Computed values

r²SCAN predicts that rock-salt zirconium(III) nitride in Fm-3m has a volume of 12.1 Å³ per atom. Experimentally, it has a volume of 11.99 Å³/atom (diffraction).

GW (G0W0 from PBEsol) predicts that cubic boron monoarsenide in F-43m (at 5 gigapascals) has a computed band gap of 1.72 eV. In the lab, BAs (zincblende, F-43m) at ambient pressure shows a band gap of 1.82 eV.

GGA-PBEsol predicts that Mo in Im-3m (at 10 GPa) (remark: doubtful) has an electron-phonon coupling constant λ of 0.418. As measured, Mo (Im-3m) at ambient pressure has an electron–phonon coupling constant of 0.41 (by McMillan's formula, inverted McMillan formula from Tc and the Debye temperature).

r²SCAN gives ZrNbC2 in P-3m1 (remark: without LO-TO splitting) a highest zone-center phonon of 627 cm⁻¹.

r²SCAN predicts that SnNi2Ag in Fm-3m has a density of states within about 0.2 eV of the Fermi level of 0.531 states/eV per atom and a mean Fermi velocity of 6.583 10⁵ m/s.

HSE06@PBE predicts that TlBiS2 in R-3m has a computed smallest direct gap of 0.604 eV. Experiment gives TlBiS2 (R-3m) a band gap of 0.4 eV.

vdW-DF2 gives nickel trialuminide in P-6m2 (at the lattice parameters of AgAl3) (remark: doubtful) a density of states within about 0.2 eV of the Fermi level of 0.673 states/eV per atom and a mean Fermi velocity of 5.801 10⁵ m/s.

PET-OMAD-S (machine-learned potential) predicts that CsCl-type caesium bromide in Pm-3m (at 4 gigapascals) has a bulk modulus of 35 GPa. In experiments on CsBr (B2 (CsCl-type), Pm-3m) at ambient pressure, the bulk modulus is 15.7 GPa.

r2SCAN+rVV10 predicts that wurtzite boron monophosphide has an electron effective mass of 0.33 electron masses. When BP (zincblende, F-43m) is measured, the electron mass is 0.67 m_e (300 K).

PBE+SOC gives B2 RuTi a density of states within about 0.2 eV of the Fermi level of 0.272 states/eV per atom.

r²SCAN gives Ag2TaTi in P-6m2 (at the lattice parameters of TiTaCu2) a resistivity times mean free path, ρλ (along c) of 11.59 10⁻¹⁶ Ω m².

PET-OMAD-S (machine-learned potential) predicts that TaIrCo2 in P4/mmm has a shear modulus (Hill average) of 159.4 GPa, a Young's modulus (Hill average) of 402.4 GPa, an elastic constant C11 of 445.1 GPa, an elastic constant C12 of 251.6 GPa, an elastic constant C13 of 184.3 GPa and an elastic constant C33 of 416.0 GPa.

GGA-PBE predicts that rock-salt RbF in Fm-3m has a volume of 23.7 Å³ per atom. In experiments on RbF (Fm-3m), the volume is 22.43 Å³/atom (diffraction).

SCAN gives defect chalcopyrite cadmium gallium telluride (remark: doubtful) an electron effective mass of 0.32 electron masses.

GGA-PBEsol gives LiNa2 in I4/mcm a density of states within about 0.2 eV of the Fermi level of 0.491 states/eV per atom, a Drude plasma energy (mean over directions) of 5.516 eV, a Drude plasma energy (in the basal plane) of 5.434 eV, a Drude plasma energy (along c) of 5.675 eV, a resistivity times mean free path, ρλ (mean over directions) of 14.23 10⁻¹⁶ Ω m² and a resistivity times mean free path, ρλ (in the basal plane) of 15.09 10⁻¹⁶ Ω m².

GGA-PBE gives AuGa2 in Fm-3m a density of states within about 0.2 eV of the Fermi level of 0.328 states/eV per atom, a mean Fermi velocity of 11.13 10⁵ m/s, a shear modulus (Hill average) of 16.23 GPa, a Young's modulus (Hill average) of 45.17 GPa, an elastic constant C11 of 83.62 GPa and an elastic constant C12 of 62.70 GPa.